Q: What does hybrid DFT (HSE06) give for γ-TaNO (-4.5% uniaxial strain along [001])?
A: The calculated smallest direct gap is 3.555 eV.
In the lab, unstrained TaNO (C2/m) shows a smallest direct gap of 2.59 eV (powder, optical).

Q: What does hybrid DFT (HSE06) give for rhombohedral BaTiO3 (+2.25% uniaxial strain along [11-20], other dimensions held)?
A: The calculated smallest direct gap is 4.442 eV.
Experimentally, unstrained BaTiO3 (tetragonal, P4mm) has a smallest direct gap of 3.05 eV (single crystal, 298 K, from k^2 extrapolation, optical absorption edge).

Q: What does hybrid DFT (HSE06) give for YSH [P-6m2, No. 187]?
A: The calculated smallest direct gap is 3.058 eV.

Task: estimate the r2SCAN0 result for Ag2Cu2TiTe4 [I-42m, No. 121] (+1.5% biaxial strain in the (001) plane, other dimensions held).
Answer: calculated smallest direct gap 2.615 eV, energy relative to the unstrained cell 3.383 meV/atom and mean in-plane stress, positive in tension 1.291 GPa

Task: estimate the B3LYP result for Ga4NP2As [Pmm2, No. 25].
Answer: calculated smallest direct gap 1.409 eV

Task: estimate the PBEsol+U result for scheelite-type YVO4 [I41/a].
Answer: calculated smallest direct gap 2.860 eV
As measured, YVO4 (I41/amd) has an optical gap of 4.0 eV (absorption edge, approximate).

Task: estimate the DFT (PBEsol) result for Sr2HfSe4 [Pbam] (on the lattice of Sr2HfS4).
Answer: calculated smallest direct gap 0.558 eV

Q: What does r2SCANh give for AlSiTe [R-3m] (+1.5% shear strain between [1-100] and [0001])?
A: The calculated smallest direct gap is 2.057 eV.